DFT results

[MACE-MPA-0 (machine-learned potential)] orthorhombic NiGe (Pnma): atomic volume = 13.7 Å^3/atom; vs measured: volume = 13.40 Å³/atom (diffraction)
[PET-MAD-S 1.6 (machine-learned potential)] ZrPbSi2O8 (Pmmm), P = 2.5 GPa: atomic volume = 10.7 Å^3/atom